Simulation summary

1. Pb2SSe (space group R-3m), (11-20) surface, 4.2 Å film: DFT-PBEsol computed smallest direct gap 1.806 eV; vs expt.: bulk PbS0.5Se0.5 (alloy, Fm-3m): band gap 0.33 eV (300 K)
2. low cristobalite (silicon(IV) oxide), (100) face, d_slab = 7.6 Å: non-SCC DFTB (tight binding) surface energy 0.6 J/m2; vs expt.: SiO2 (amorphous): mean surface energy 0.259 J/m² (296 K, surface enthalpy, dried precipitated silica gel, heat of solution calorimetry)
3. Ti₂SiGe (space group P2/m), neutral antisite silicon on the titanium sublattice, +1.5% biaxial strain in the (001) plane of the ordered structure, 24-atom supercell: DFT-PBEsol density of states within about 0.4 eV of the Fermi level 0.610 states/eV per atom
4. ScInGa2O6 (space group P-3m1), (10-10) surface, 8.6 Å film: DFT-PBEsol electron affinity 4.5 eV
5. CaH₁₂O₆Br₂ (space group P321), neutral bromine vacancy defect, 42 atoms per supercell: DFT (r2SCAN) net spin moment of the cell 0.926 μB, largest spin moment on one atom 0.021 μB
6. Ga₂Al₂GeO₈ (space group Cm), neutral oxygen vacancy defect (site 4 of 8), vs. pure elements, 26 atoms/cell: MACE-MPA-0 (machine-learned potential) formation energy 5.5 eV
7. VTaC₂ (space group P4/mmm), neutral carbon vacancy defect (next to 4 Ta and 2 V), 32 atoms per supercell: r²SCAN+D3(BJ)+SOC density of states within about 0.4 eV of the Fermi level 0.519 states/eV per atom
8. ZrTiCl₈ (space group P2): SevenNet-0+D3(BJ) (machine-learned potential) shear modulus (Hill average) 6.89 GPa, Young's modulus (Hill average) 17.58 GPa, highest zone-centre vibration of the computed cell 387.2 cm⁻¹, energy of mixing from TiCl4 and ZrCl4 in the P2/c structure 0.998 meV/atom
9. HfSe2, sheet: hybrid DFT (HSE06) computed band gap 1.2 eV
10. TiTaSi2 (space group Immm), (010) surface, 9.1 Å film: DFT-PBE density of states within about 0.2 eV of the Fermi level 0.638 states/eV per atom
11. Cd₆Te₃S₂Se (space group Cm): DFT-PBE (remark: doubtful: it includes the strain energy of another functional's geometry) energy of mixing from Cd6S5Se and Cd6Te5Se in the Cm structure 18.55 meV/atom
12. GaAlNAs (space group P3m1): DFT (LDA) density of states within about 0.2 eV of the Fermi level 0.150 states/eV per atom, mean Fermi velocity 4.207 10⁵ m/s
13. α-MoSi2 (space group I4/mmm), neutral H interstitial, 27-atom cell, Si-rich: SevenNet-l3i5 (machine-learned potential) formation energy 1.4 eV
14. Si₅GeP₆, atomically thin sheet: PET-OMAD-S (machine-learned potential) formation energy -0.1 eV/atom
15. δ-AuSn (space group P63/mmc), (11-20) surface, 8.6 Å film: LDA (VWN) (remark: doubtful: it includes the strain energy of another functional's geometry) surface energy 0.9 J/m2
16. CsRbO₂ (space group Imm2): DFT-PBEsol hole mass (harmonic mean over directions) 1.796 m_e, highest zone-centre vibration of the computed cell 835.8 cm⁻¹, energy of mixing from CsO and RbO in the Immm structure 5.889 meV/atom